AsSe2 (C2) | optB86b-vdW | formation energy: -0.08 eV atom⁻¹
ZnCN₂ (zinc cyanamide) (I4̄2d, No. 122), (110) face | r²SCAN | ionization energy: 6.31 eV
Ta3Ge (P42/n), (100) surface | r2SCAN+rVV10 | γ_surf: 2.95 J/m^2
zinc-blende indium phosphide (F4̄3m, No. 216), iodine interstitial | a hydrogen-like model (on r2SCAN+rVV10's band mass) (remark: a hydrogen-like estimate) | EC − ED (DD-RSH-CAM): 0.01 eV | DD-RSH-CAM depth of the defect's deepest level from the nearer band edge: 0.01 eV
Sc₃Ga₅O₁₂ (Ia3̄d, No. 230) | r2SCAN (on a learned potential's structures, which DFT didn't relax again where its forces were small, with any size correction from that potential's own relaxations) | copper interstitial migration energy along the most favorable pathway: 0.605 eV
orthorhombic yttrium nickelate | r²SCAN | elongation of the Wulff polyhedron: 1.04 | flatness of the equilibrium crystal shape: 1.002 | Wulff-shape surface energy Σγ_hkl A_hkl/ΣA_hkl: 1.49 J/m^2 | nanoparticle formation energy (size 5 nm): -2.397 eV atom⁻¹ | degree of sphericity of the equilibrium crystal habit: 0.93
alpha-BaZr(PO₄)₂ (C2/m, No. 12) | HSE06 | computed VBM–CBM gap: 6.16 eV
CsCl-type ThBi | r²SCAN | atomic volume: 30.9 Å3/atom
(010)-oriented CdAlON surface (Pca2₁, No. 29) | r²SCAN | γ_surf: 1.05 J/m^2
D03 Ta₃W (Fm3̄m, No. 225), dilute solid solution of gold | r²SCAN | solution enthalpy ΔH_sol of gold: -0.40 eV | Au dissolution enthalpy under solute-saturated conditions: 0.07 eV | Au-induced volume change per dopant atom: 0.4 Å^3
ordered In₀.₅GaAl₀.₅O₃ (C2/c, No. 15) | r²SCAN | mass density: 5.69 g cm⁻³ | energy above the lowest-energy combination of other phases: 38 meV atom⁻¹ | cohesive energy Ec: 5.17 eV atom⁻¹
Y₂MnSi₂ (C2/m, No. 12) | r²SCAN | magnetic moment per atom: 0.00 μB per atom
LiY(SO₄)₂ (I4̄, No. 82) | HSE06 | computed VBM–CBM gap: 7.25 eV
BaCaTe4 (P4/nbm) | a search for surface states (r2SCAN+rVV10) (remark: may differ on a face or cut of like energy; a narrow gap among heavy atoms, without spin-orbit coupling) | computed in-gap extent of unoccupied surface states below the bulk CBM: 0.05 eV | computed in-gap extent of occupied surface states above the bulk VBM: 0.00 eV | computed portion of the bandgap spanned by surface states: 0.05 eV
Ra₄CaHf₅O₁₅ (R3̄m, No. 166) | r²SCAN | magnetic moment per atom: 0.00 μB per atom
AgZn₇Hf₈F₄₈ (P1̄, No. 2) | r²SCAN (remark: the magnetic order is undecided) | highest magnetic moment on any atom: 0.64 Bohr magnetons | magnetic polarization J: 0.01 T | FM stabilisation energy against the most favourable competing order: 0.0 meV per magnetic atom
Sr₃Ge₂O₇ (I4/mmm, No. 139) | HSE06 | computed smallest valence-to-conduction band separation at the same k-point: 4.04 eV | computed E_gap with SO coupling: 3.48 eV
Mg₃Ta₂O₈ (I4₁/a, No. 88) | HSE06 | magnetic moment per atom: 0.00 μB per atom
double perovskite barium indium niobate | r²SCAN | atomic volume: 14.3 Å3/atom
BaGdCl₅ (C2/c, No. 15) | r2SCAN+rVV10 | modulus of rigidity (G): 18 GPa | tensile modulus: 49 GPa
Ho₂Sn₂O₇ (holmium stannate) (Fd3̄m, No. 227) | r²SCAN | modulus of rigidity (G): 105 GPa | tensile modulus: 267 GPa
Hf₂CSb (P6₃/mmc, No. 194) | r²SCAN | atomic volume: 17.3 Å3/atom
perovskite lanthanum tungsten nitride | r2SCAN with spin-orbit coupling | r2SCAN+SOC band gap: 1.30 eV [measured: band gap 1.2 eV (powder)]
(102)-oriented ordered ZnGe₀.₅Si₀.₅As₂ surface (I4̄, No. 82) | r2SCAN+rVV10 | γ_surf: 0.92 J/m^2
Ca3Si2O7 (P21/c), B on Si's site | the study of a defect (r2SCAN, along one configuration coordinate) | defect luminescence FWHM at 300 K: 0.86 eV | Huang-Rhys factor of the defect: 20.6
Nb₄AlC₂ (Cmcm, No. 63) | r2SCAN+rVV10 | formation energy: -0.56 eV atom⁻¹
Ta₆MoFe (Pm3̄, No. 200) | r²SCAN | modulus of rigidity (G): 60 GPa | tensile modulus: 165 GPa
(110)-oriented Ni₁₉Ge₁₂ surface (C2, No. 5), no spin | r²SCAN | γ_surf: 1.48 J/m^2
Zr₂GeN (P6₃/mmc, No. 194), dilute solid solution of chromium | PBEsol | solution enthalpy ΔH_sol of chromium: 1.05 eV | Cr dissolution enthalpy under solute-saturated conditions: 1.18 eV | Cr-induced volume change per dopant atom: -8.8 Å^3
Ba₈Sr₂Au₃IrO₁₆ (Pmm2, No. 25) | r²SCAN (remark: the magnetic order is undecided) | magnetic moment per atom: 0.07 μB per atom
Ni₃Mo₂O₈(TeO₃) (C2/m, No. 12) | r2SCAN+U | mass density: 5.40 g cm⁻³ | energy above the lowest-energy combination of other phases: -4 meV atom⁻¹
Pb4(CO3)Br6·H2O (P21/m), gap: HSE06, wavelength: 589, thickness: 500 | r2SCAN with spin-orbit coupling, by independent particles and with the shift to HSE06's gap | spread of the absorption onset energy E_onset between polarisations (with SOC): 0.08 eV | linear absorption coefficient at a wavelength of 589 nm including spin-orbit effects: 0 per μm | maximum theoretical photovoltaic efficiency of a 500 nm thick absorber layer including spin-orbit coupling: 2.1 % | high-frequency dielectric constant in the independent-particle approximation with spin-orbit coupling: 5.33 | Abbe number with SOC: 12.1